With DFT-r2SCAN, we obtain for WC-type molybdenum monophosphide a V/N of 14.4 Å³ per atom. Measurements on MoP (P-6m2) find a volume of 14.35 Å³/atom (diffraction). With r2SCAN+rVV10, we obtain for orthorhombic Cd3SeS2 in Cmc2_1 a heat of formation of -0.76 eV atom⁻¹. Calculations on a monoclinic Co7Ge3(31-2) slab in C2/m with DFT-r2SCAN yield a γ_surf of 1.42 J m-2. With r2SCAN+U, we obtain for rhombohedral copper(I) ferrite in R-3 an energy gain of noncollinear order over the lowest collinear state of 16.8 meV per magnetic atom, a noncollinear stabilization energy with the crystal structure held fixed of 19.4 meV per magnetic atom, a noncoplanar stabilization energy relative to the most stable coplanar or collinear spin configuration of 0.0 meV per magnetic atom, an energy lowering from the trial's own spin structure to the most stable one found, whether collinear or non-collinear of 18.6 meV per magnetic atom, a relative spin angle θ for the closest neighbors that are not collinear of 120 degrees and a net magnetization per magnetic atom after relaxation of the spin directions of 0.00 μB. Calculations on monoclinic CrVF8 in P2 with r2SCAN+U+rVV10 yield a density of 3.23 g/cc and a formation energy ΔEcp relative to the most competing phases of 11 meV atom⁻¹. Calculations on orthorhombic phosphorus(V) oxide in Pnma with r2SCAN+rVV10 yield a V/N of 12.4 Å³ per atom. Experiment gives P2O5 (R3c) a volume of 14.59 Å³/atom (diffraction). Calculations on monoclinic lithium tetraiodogallate in P2_1/c with r2SCAN+rVV10 yield a shear modulus of 8 GPa and a modulus of elasticity of 19 GPa. Calculations on monoclinic CoSiTe4 in P2_1 with r2SCAN+rVV10 yield a heat of formation of -0.01 eV atom⁻¹. With r2SCAN+DMFT at 600 K, paramagnetic, we obtain for monoclinic Ti3VN5 in Cm (double counting: following, bands: r2scan, kelvin: 600) an Eg (DMFT, paramagnetic) of 0.0 eV, an effective mass enhancement from dynamical mean-field theory of 1.29, an electronic specific heat coefficient γ per formula unit from dynamical mean-field theory of 9.4 mJ/(mol K²), a maximum persistent local moment μ_loc (one Cartesian component, paramagnetic DMFT) of 0.31 μB and a max. local √⟨m_z²⟩ (DMFT) of 1.69 μB. With DFT (HSE06), we obtain for rhombohedral Ge2V3S6 in R-3 (start: HSE06) a bandgap of the HSE06 calculation used as input to G0W0 of 2.37 eV. Calculations on a rhombohedral Na5PI2(10-14) slab in R-3m with DFT-r2SCAN yield a γ_surf of 0.17 J m-2. Calculations on monoclinic aluminum orthophosphate in P2_1/c with DFT-HSE06 yield a calculated direct gap Eg^dir of 7.14 eV. With r2SCAN+rVV10, we obtain for tetragonal ZnIn2SnSb4 in I-4 a density of 5.69 g/cc, a formation energy ΔEcp relative to the most competing phases of 4 meV atom⁻¹ and a cohesive energy per atom of 2.84 eV atom⁻¹. With r2SCAN+U+rVV10, we obtain for rhombohedral manganese dibromide in R-3m a heat of formation of -1.26 eV atom⁻¹. Experiment gives MnBr2 (P-3m1) a formation enthalpy of -387.4 kJ/mol (single crystal, 298 K). With r2SCAN+rVV10, we obtain for monoclinic Ti3AuSb5 in P2_1/m a heat of formation of -0.35 eV atom⁻¹. Calculations on ScPdB in Fmmm with DFT-r2SCAN yield a magnetic moment per atom of 0.00 μB/atom.